Computed values

| crystal | symmetry | functional | mean atomic volume [A^3/atom] | expt. |
|---|---|---|---|---|
| In2MgGeN4 | I-42m | DFT-r2SCAN | 13.6 | - |
| Ir2Ca2NaO7 | Cmc21 | r²SCAN+rVV10 | 11.8 | - |
| Li2HgGaAlS5 | C2 | DFT-r2SCAN | 21.0 | - |
| AlRh2Ni2NaKSi3 | P4mm | r²SCAN+rVV10 | 17.3 | - |
| Zn3Y | Pnma | DFT-r2SCAN | 18.0 | volume = 18.62 Å³/atom (diffraction) |
| Al4Co2LaCa | P21/m | DFT-r2SCAN | 18.8 | - |
| Ba23SnN8F24 | Cm | r²SCANh | 22.6 | - |
| AgSr4Na3Te4F4 | P-42m | r²SCAN+rVV10 | 23.7 | - |
| Ru4Sm3Ge13 | P-4m2 | DFT-r2SCAN | 20.7 | Ru4Sm3Ge13 (Pm-3n): volume = 18.32 Å³/atom (diffraction) |
| OsRuTe4 | P2/m | r²SCAN+rVV10 | 22.9 | - |
| Be3TeSe2 | Imm2 | r²SCAN+rVV10 | 18.8 | - |
| KMoO4H | P212121 | DFT-r2SCAN | 15.3 | - |